CoPtIr2Si4 (Pm, #6); PBEsol; enthalpy of formation -0.73 eV/atom
CuSF (C2/m, #12); HSE06+D3(BJ) (remark: doubtful: it includes the strain energy of another functional's geometry); enthalpy of formation -0.68 eV/atom
C6H14Fe2N4O4Se2 (P-1, #2); rVV10; enthalpy of formation -0.26 eV/atom
W2RuPd2Si4 (P3m1, #156); OFR2; enthalpy of formation 0.02 eV/atom
C10H6Cl2CuI4N2 (P-1, #2); r2SCAN+D3(BJ); enthalpy of formation -0.07 eV/atom
AgSmSe2 (R-3m, #166); PET-OMat-S (machine-learned potential); enthalpy of formation -1.16 eV/atom
WCoNiCu (Pmmm, #47); SevenNet-0 (machine-learned potential) (remark: doubtful: it relaxed to a cell whose proportions differ from the given one's by over 8%); enthalpy of formation 0.06 eV/atom
BaZnGa2Ge (I-4m2, #119); PBEsol; enthalpy of formation -0.41 eV/atom
HfWSi2C4 (P3m1, #156), P3m1 order with 30% unlike pairs; PET-OMAD-S (machine-learned potential); enthalpy of formation 0.13 eV/atom
NaLiCuF6 (P-31c, #163); SevenNet-l3i5 (machine-learned potential); enthalpy of formation -1.99 eV/atom
SrZrTi2O7 (C2, #5); optB88-vdW; enthalpy of formation -3.52 eV/atom
CdSc2SiO6 (R3, #146); MACE-MPA-0 (machine-learned potential); enthalpy of formation -2.83 eV/atom
Cd4AtI7 (Cm); LDA; enthalpy of formation -0.89 eV/atom
Cs2TcF6 (P-3m1, #164); revTPSS (remark: doubtful: it includes the strain energy of another functional's geometry); enthalpy of formation -2.38 eV/atom
BaLaFeHfO6 (I-4); r²SCAN (remark: not the ground state); enthalpy of formation -3.21 eV/atom
LaW2Si2C (P4/mmm, #123); MACE-MPA-0 (machine-learned potential); enthalpy of formation -0.43 eV/atom
L10 PtFe (P4/mmm, #123); WC (remark: not the ground state); enthalpy of formation -0.17 eV/atom; vs experiment: formation enthalpy = -45.9 kJ/mol (give or take 0.02)
CaZnTeSO8 (P3m1, #156); LDA (remark: doubtful: it includes the strain energy of another functional's geometry); enthalpy of formation -1.77 eV/atom
MgPd6Ga (P4/mmm, #123); r²SCAN; enthalpy of formation -0.46 eV/atom
TiNbSn2As2 (P4mm, #99); PBEsol; enthalpy of formation -0.25 eV/atom
Cs2GeTe2 (Ibam, #72); AM05 (remark: doubtful: it includes the strain energy of another functional's geometry); enthalpy of formation -0.81 eV/atom
ScBiSb2S3Te3 (Pm, #6); LDA (remark: doubtful: it includes the strain energy of another functional's geometry); enthalpy of formation -0.56 eV/atom
CsRhS2 (R3m, #160); optB88-vdW; enthalpy of formation -0.92 eV/atom
FeWSe4 (P2/c, #13); PET-OMat-S (machine-learned potential); enthalpy of formation -0.19 eV/atom
Ba2Ca2SbBiS (I4mm, #107); rSCAN (remark: doubtful: it includes the strain energy of another functional's geometry); enthalpy of formation -1.57 eV/atom
TaPd5Si (P4/mmm, #123); PET-OMat-S (machine-learned potential); enthalpy of formation -0.56 eV/atom
half-Heusler ErNiBi; PBEsol; enthalpy of formation -0.64 eV/atom
Na2Hg2CaBi2 (R-3m); HSE06; enthalpy of formation -0.38 eV/atom
SrCa3Ir2Ag2N2 (Pmma, #51); WC (remark: doubtful: it includes the strain energy of another functional's geometry); enthalpy of formation -0.60 eV/atom
Pt5CoAl4 (P4/mmm); r²SCAN; enthalpy of formation -0.84 eV/atom
Cr2ZrTi2CO4 (Imm2, #44); MS-PBEl (remark: doubtful: it includes the strain energy of another functional's geometry); enthalpy of formation -1.60 eV/atom
Cs2CuBrCl6 (I4/mmm, #139); PBEsol; enthalpy of formation -1.12 eV/atom